DFT results

When ordered Cs2NaP0.5As0.5 in P-6m2 is calculated with r2SCAN, the m_e* is 0.19 m_e. We ran HISS on Ga4AlSb5 in I-4 and found that its calculated minimum direct band gap is 1.539 eV, its m_h* (harmonic average over directions) is 0.132 m_e, its Hill-averaged shear modulus G_H is 38.51 GPa, its Young's modulus E in the Hill approximation is 95.00 GPa, its elastic stiffness coefficient c11 is 103.5 GPa and its elastic stiffness coefficient c12 is 33.67 GPa. Measurements on Al0.2Ga0.8Sb (alloy, F-43m) find a band gap of 0.94 eV (300 K, cast ingot, p-type 8.6e17 to 2.8e18 cm-3, optical). When Fe2PtPd in P4/mmm (+0.8% biaxial strain in the (001) plane) is calculated with HISS (remark: doubtful: it relaxed to a cell whose proportions differ from the given one's by over 8%), the volume per atom is 14.9 Å3/atom. When MgZn5Te6 in P3m1 (-0.8% biaxial strain parallel to (10-10)) is calculated with GW (G0W0 from PBEsol), the calculated band gap E_g is 2.23 eV. We ran PET-MAD-S 1.6 (machine-learned potential) on ordered Mg0.25Cd0.75S0.5Te0.5 in Amm2 and found that its Hill-averaged shear modulus G_H is 15.29 GPa, its Young's modulus E in the Hill approximation is 41.34 GPa, its frequency of the highest optical mode at Γ in the computed cell is 308.0 1/cm, its polycrystalline Poisson's ratio ν (Hill average) is 0.352, its polycrystalline longitudinal sound velocity is 3.732 km/s and its v_t (polycrystal) is 1.785 km/s. We ran PBEsol on Tl3InP2Sb2 in C2 (in the Tl3InP2Bi2 lattice) and found that its frequency of the lowest Γ-point optical mode (negative values denote imaginary frequencies) is 30.92 1/cm. We ran r2SCAN on Ba2LuVO6 in Fm-3m and found that its formation enthalpy is -3.26 eV atom⁻¹. When Cs2KZrOBr5 in I4mm is calculated with r2SCAN, the frequency of the lowest Γ-point optical mode (negative values denote imaginary frequencies) is -30.10 1/cm. When ordered ZnSnSb1.5P0.5 in C2 is calculated with HSE06, the calculated band gap E_g is 0.58 eV. When NbPdCu4 in F-43m is calculated with PET-OMat-S (machine-learned potential), the frequency of the lowest Γ-point optical mode (negative values denote imaginary frequencies) is 89.98 1/cm. When VFe3O6 in R3 is calculated with r2SCAN (remark: not the ground state; doubtful: two programs disagree under PBEsol), the formation energy referenced to the R-3c phases of Fe2O3 and V2O3 is -191.4 meV atom⁻¹. We ran r2SCAN+rVV10 on GeTe in Cmc2_1 and found that its theoretical density is 5.384 g/cm^3, its mean NN distance is 2.559 Å, its lattice parameter a is 3.943 Å, its c is 4.254 Å and its mean bond length between the Ge site and its 4 nearest neighbours is 2.559 Å. When GeTe (R3m) is measured, the density is 6.2 g/cm³ (approximate). We ran r2SCAN on SrGa4 in I4/mmm (remark: without LO-TO splitting) and found that its highest optical phonon frequency at Γ is 226 1/cm. We ran HSE06 on Ni3CuPt2 in C2/m and found that its volume per atom is 13.1 Å3/atom. We ran HSE06+D3(BJ) on VPtS2Se2 in P3m1 and found that its DOS near E_F (about ±0.2 eV) is 0.109 states/eV per atom, its DOS spin polarization near E_F is 93.80 % and its max. atomic spin moment m_s is 1.323 μB. We ran PBEsol on InGa2Al3Sb6 in P3m1 (-1% biaxial strain parallel to (11-20)) (remark: without LO-TO splitting) and found that its highest optical phonon frequency at Γ is 326 1/cm. When ordered Cd0.5Hg0.5S0.5Te0.5 in Pmm2 is calculated with HSE06, the formation enthalpy is -0.47 eV atom⁻¹. We ran PBEsol on Pt2CuAl in Pmmm and found that its bulk modulus is 220 GPa. We ran r2SCAN on TaTiB4 in Pmmm (superlattice period 1 + 1) and found that its DOS near E_F (about ±0.4 eV) is 0.232 states/eV per atom, its direction-averaged ω_p is 7.066 eV and its product of resistivity and electron mean free path, averaged over directions is 8.603 10⁻¹⁶ Ω m². When Ag2GaBSSe3 in P1 is calculated with PBEsol, the m_e* is 0.13 m_e. We ran WC on Ga4GeSb2Te in I-42m (remark: doubtful: the gap is so narrow that the bands may be crossed or inverted) and found that its calculated minimum direct band gap is 0.026 eV. We ran PBEsol on LaIrGaN in P4/nmm (in the LaPtGaN lattice) and found that its 300 K lattice-scattering resistivity in the basal plane is 44.37 micro-ohm cm, its e-ph resistivity at 300 K (I ∥ c) is 152.8 micro-ohm cm, its electron-phonon coupling strength λ is 0.694 and its electronic mean free path ℓ at 300 K is 3.664 nm. When Hf2SnSSe5 in P3m1 (+2.4% [11-20] uniaxial strain, lateral dimensions fixed) is calculated with rev-vdW-DF2, the strain energy per atom is 5.130 meV atom⁻¹ and the σ (uniaxial, tension positive) is 2.625 GPa. We ran HSE06 on Cu2HgPbS2Te2 in Fmm2 and found that its volume per atom is 26.5 Å3/atom. We ran r2SCAN on ZnCdSn3O8 in Cm and found that its lattice parameter a is 10.27 Å, its unit-cell edge length b is 6.234 Å, its c is 5.412 Å, its theoretical density is 6.490 g/cm^3, its mean NN distance is 2.049 Å and its cell angle beta (conventional cell) is 102.0 deg. When Co2IrZn in P4/mmm is calculated with HSE06, the frequency of the lowest Γ-point optical mode (negative values denote imaginary frequencies) is 139.1 1/cm. We ran r2SCAN+SOC on Ta3Pd2 in I4/mmm and found that its formation enthalpy is -0.31 eV atom⁻¹. When In4As3Sb in R3m (-1.5% biaxial strain in the (0001) plane) is calculated with r2SCAN, the calculated band gap E_g is 0.00 eV. We ran HSE06 on SnBr2 in C2/m (at 2 GPa) and found that its calculated band gap E_g is 2.19 eV. Measurements on SnBr2 (Pnma) at ambient pressure find a band gap of 3.4 eV (powder, 300 K, diffuse reflectance). When TaWIr10 in C2/m is calculated with r2SCAN (remark: without LO-TO splitting), the highest optical phonon frequency at Γ is 213 1/cm. When Pb2Zn3S2Se3 in R3m is calculated with SOGGA, the volume per atom is 25.9 Å3/atom. We ran MACE-MPA-0 (machine-learned potential) on TaRu3Zn2 in P4/mmm and found that its frequency of the highest optical mode at Γ in the computed cell is 223.5 1/cm.